Computed values

Q: What does PBE0-1/3 give for kesterite Cu2ZnGeS4 (I-4) (+1.5% biaxial strain in the (110) plane)?
A: The calculated band gap is 3.32 eV.
Experiment gives unstrained Cu2ZnGeS4 (I-4) a band gap of 2.25 eV (single crystal, spectroscopic ellipsometry at room temperature).

Task: estimate the r²SCAN result for the Zr-Pt-Al compound Zr2PtAl3 (P3m1).
Answer: volume per atom 18.1 Å^3/atom

Task: estimate the rVV10 result for ZrTa3Si4Te4 (I4mm) (+2.4% biaxial strain in the (001) plane, other dimensions held).
Answer: calculated band gap 0.00 eV

Task: estimate the GW (G0W0@r2SCAN) result for alpha-SnS (Pnma) (+1.5% biaxial strain in the (001) plane).
Answer: calculated band gap 1.57 eV
Experimentally, unstrained SnS (Pnma) has a band gap of 1.07 eV.

Task: estimate the GGA-PBEsol result for BeSSe4Sn4 (R3m) (lattice fixed to that of BeZn4SSe4) (remark: without LO-TO splitting).
Answer: top zone-centre optical mode 398 cm-1

Task: estimate the PET-OMat-S (machine-learned potential) result for the magnesium aluminum titanium oxide MgAl2TiO6 (R-3).
Answer: bulk modulus B_0 134 GPa

Task: estimate the rVV10 result for PtS3Se3Sn2 (P3m1) (ε_[0001] = -2.4%, uniaxial).
Answer: frequency of the lowest Γ-point optical mode (negative values denote imaginary frequencies) 25.75 cm-1

Q: What does GGA-PBEsol give for SSn6Te5 (P-3m1) (P = 1 GPa) (remark: without LO-TO splitting)?
A: The top zone-centre optical mode is 188 cm-1.

Q: What does r²SCAN give for ClFHNa (Pmn21)?
A: The excess enthalpy over a mechanical mixture of Pnnm NaHF2 and Pnnm NaHCl2 is 7.317 meV per atom.

Q: What does r²SCAN give for ordered CoGa0.25Al0.75 (Pmmm)?
A: The calculated band gap is 0.00 eV.

Task: estimate the DD-r2SCANH result for S3Te4Zn7 (Imm2) (sheared by +1.5% between the [001] and [100] axes).
Answer: calculated minimum direct band gap 1.740 eV

Task: estimate the TM result for Ba3HfTi2P6 (C2/m).
Answer: calculated band gap 0.00 eV

Q: What does HISS give for the yttrium carbide Y5C (R-3m)?
A: The calculated band gap is 0.00 eV.

Q: What does MS-B86bl give for GeNi2O4 (Fd-3m) (P = 8 GPa)?
A: The maximum local spin moment is 1.648 Bohr magnetons.
Measurements on GeNi2O4 (cubic, Fd-3m) at ambient pressure find an ordered moment of 2.2 μB (for Ni, 4.2 K).

Q: What does r2SCAN+rVV10 give for Al3AsSb2 (I-4m2)?
A: The heat of formation is -0.32 eV per atom.

Task: estimate the GW (G0W0@PBEsol) result for the lithium barium arsenide LiBaAs (P-6m2).
Answer: calculated minimum direct band gap 1.087 eV